{"compound": "BaLaNi2Sb2", "space_group": "#164", "method": "DFT (PBEsol)", "energy of formation [eV/atom]": -0.8}
{"compound": "Fr5HF4", "space_group": "#87", "method": "PET-MAD-S 1.6 (machine-learned potential)", "bulk modulus [GPa]": 23}
{"compound": "RhPSe", "space_group": "P213", "method": "HSEsol+SOC", "volume [Å³/atom]": 16}
{"compound": "HfTiMoPd", "space_group": "#216", "method": "r2SCAN meta-GGA", "volume [Å³/atom]": 17}
{"compound": "AlBN2", "space_group": "P-4m2", "method": "HSE06 hybrid DFT", "computed band gap [eV]": 3.9}
{"compound": "MoSi2-type Au2Al", "space_group": "#139", "system": "+1% biaxial strain in the (110) plane", "method": "HSE06 hybrid DFT", "density of states within about 0.2 eV of the Fermi level [states/eV per atom]": 0.204, "mean Fermi velocity [10⁵ m/s]": 13.19, "energy relative to the unstrained cell [meV/atom]": 1.148, "mean in-plane stress, positive in tension [GPa]": 1.087}
{"compound": "Cr3Si", "space_group": "Pm-3n", "lab value": "volume = 11.81 Å³/atom (diffraction)", "method": "SevenNet-0 (machine-learned potential)", "volume [Å³/atom]": 12}
{"compound": "BaCaZnBi2", "space_group": "#36", "system": "+0.5% biaxial strain in the (001) plane", "method": "DFT (PBEsol)", "remark": "without LO-TO splitting", "top optical phonon [cm-1]": 215}
{"compound": "Li3AgI4", "space_group": "I-42m", "method": "SevenNet-0 (machine-learned potential)", "energy of formation [eV/atom]": -1.1}
{"compound": "SbAsN6", "space_group": "#146", "system": "+1.5% uniaxial strain along [11-20]", "method": "r2SCAN meta-GGA", "lowest optical phonon at the zone centre (negative if imaginary) [cm⁻¹]": 129.0}
{"compound": "Sc6AlGaSi4", "space_group": "#12", "system": "-0.8% biaxial strain in the (001) plane", "method": "DFT (PBEsol)", "lowest optical phonon at the zone centre (negative if imaginary) [cm⁻¹]": 109.7}
{"compound": "CuGeBi", "space_group": "#156", "method": "DFT (PBEsol)", "lowest optical phonon at the zone centre (negative if imaginary) [cm⁻¹]": 85.76}
{"compound": "Ca4NBiTe", "space_group": "Cmcm", "method": "r2SCAN meta-GGA", "lowest optical phonon at the zone centre (negative if imaginary) [cm⁻¹]": 64.94, "mean electronic relative permittivity": 7.677, "long-wavelength refractive index (mean over directions)": 2.771}
{"compound": "Ag2GeO3", "space_group": "#9", "method": "r2SCAN meta-GGA", "mean electron mass [m_e]": 0.43}
{"compound": "Rh2PtSn", "space_group": "P4/mmm", "method": "r2SCAN meta-GGA", "phonon-limited resistivity at 300 K [μΩ cm]": 20}
{"compound": "TlScF6", "space_group": "#148", "system": "at 15 GPa", "method": "mBJ", "computed smallest direct gap [eV]": 6.679}
{"compound": "Ta4FeCo", "space_group": "#97", "method": "r2SCAN meta-GGA", "lattice constant a [Å]": 6.043, "lattice constant c [Å]": 5.052, "density [g/cm³]": 15.09, "mean distance to the nearest neighbour [Å]": 2.569, "shortest distance from Ta to its first shell of neighbours [Å]": 2.590, "longest distance from Ta to its first shell of neighbours [Å]": 3.205}
{"compound": "RhCu2Ga", "space_group": "#123", "system": "+3% uniaxial strain along [110], other dimensions held", "method": "HSE06 hybrid DFT", "density of states within about 0.2 eV of the Fermi level [states/eV per atom]": 0.174, "mean Fermi velocity [10⁵ m/s]": 8.214, "energy relative to the unstrained cell [meV/atom]": 10.38, "uniaxial stress, positive in tension [GPa]": 8.189}
{"compound": "TiPtGe", "space_group": "#194", "method": "SCAN+rVV10", "volume [Å³/atom]": 15}
{"compound": "Be2CdHgSe4", "space_group": "#82", "method": "HSE06 hybrid DFT", "energy of formation [eV/atom]": -0.7}
{"compound": "CrB3", "space_group": "#166", "method": "PET-OMat-S (machine-learned potential)", "lowest optical phonon at the zone centre (negative if imaginary) [cm⁻¹]": 278.3}
{"compound": "Li2BaS2", "space_group": "#139", "method": "WC", "computed band gap [eV]": 1.8}
{"compound": "HgZn3STe3", "space_group": "#160", "method": "SevenNet-l3i5 (machine-learned potential)", "bulk modulus [GPa]": 43}
{"compound": "Li2AgBiI6", "space_group": "R3", "method": "optB88-vdW", "remark": "doubtful: it includes the strain energy of another functional's geometry", "energy of formation [eV/atom]": -1.0}